DFT results

crystal; space group; theory; result; measured
CsCeIn2I6 (cesium cerium indium iodide); R3, #146; r2SCAN+U; "effective mass of holes in the a–b plane 0.69 mₑ; hole effective mass along c 0.85 mₑ"; -
CaZn2Sb2 (calcium zinc antimonide); P-3m1, #164; r2SCAN+rVV10; "effective mass of holes in the a–b plane 0.22 mₑ; hole effective mass along c 0.43 mₑ"; hole mass = 0.6 mₑ (roughly, a density-of-states mass, from the Seebeck coefficient), hole mass = 0.58 m_e (powder, 300 K, density-of-states mass from Seebeck and Hall data)
PZT 60/40 (Pb5Zr3Ti2O15); Cmm2, #35; r²SCAN; "effective hole mass parallel to a 0.49 mₑ; hole mass along the b-axis 0.51 mₑ; hole effective mass along c 1.2 mₑ"; -
SnK2As2Se6; P-3, #147; r2SCAN+rVV10; "effective mass of holes in the a–b plane 1.0 mₑ; hole effective mass along c 8.6 mₑ"; -
B-gadolinium oxide; -; r²SCAN; "effective mass of holes at 3° to the c-axis 1.4 mₑ; hole mass along the b-axis 4.5 mₑ; hole effective mass at 3° from the normal to the bc plane 18 mₑ"; -
Ba4Mn3AmO12 (barium manganese americium oxide); R-3m, #166; r2SCAN+U; effective mass of holes in the a–b plane 14 mₑ; -
magnesium orthotitanate (Mg2TiO4); C2, #5; r²SCAN; "effective mass of holes at 32° to the ab-plane normal 6.7 mₑ; hole mass along the b-axis 11 mₑ; hole mass 12° off [10−1] 12 mₑ"; -
Ca2WN3; P-1; r²SCAN; "hole effective mass at 15° from the normal to the bc plane 1.1 mₑ; effective mass of holes at 15° to the c-axis 3.5 mₑ; effective mass of holes at 17° to the ac-plane normal 10 mₑ"; -
zinc indium selenide (ZnIn2Se4); P-42m, #111; r2SCAN+rVV10; "effective mass of holes in the a–b plane 0.72 mₑ; hole effective mass along c 0.86 mₑ"; -
C2H6KO10P2V2; P-1, #2; r2SCAN+U+rVV10; hole mass 13° off [11−1] 20 mₑ; -
CoSrSbO5; C2/c, #15; r2SCAN+U; "effective hole mass parallel to a 1.2 mₑ; hole mass along the b-axis 5.3 mₑ; hole effective mass perpendicular to the ab plane 8.8 mₑ"; -
K2LiNp2S6 (potassium lithium neptunium sulfide); C2/m, #12; r2SCAN+rVV10; "hole mass along the b-axis 1.6 mₑ; hole effective mass at 2 degrees from the crystallographic a direction 4.7 mₑ; effective mass of holes at 2° to the ab-plane normal 19 mₑ"; -
CaMoP2O8; C2/m, #12; r2SCAN+U; "hole effective mass at 3° from the normal to the bc plane 5.2 mₑ; hole mass along the b-axis 5.4 mₑ; effective mass of holes at 3° to the c-axis 15 mₑ"; -
lithium potassium molybdate (KLiMoO4); Cc, #9; r²SCAN; "effective mass of holes at 2° to the c-axis 4.2 mₑ; hole mass along the b-axis 21 mₑ; hole effective mass at 2° from the normal to the bc plane 28 mₑ"; -
FrNbAs2O8; C2/m, #12; r²SCAN; "hole mass along the b-axis 2.9 mₑ; effective mass of holes at 17° to the ab-plane normal 8.0 mₑ; hole effective mass at 17 degrees from the crystallographic a direction 11 mₑ"; -
Rb2TlErF6; P21/c; r²SCAN; "hole mass along the b-axis 1.7 mₑ; hole effective mass at 4 degrees from the crystallographic a direction 1.8 mₑ; effective mass of holes at 4° to the ab-plane normal 2.0 mₑ"; -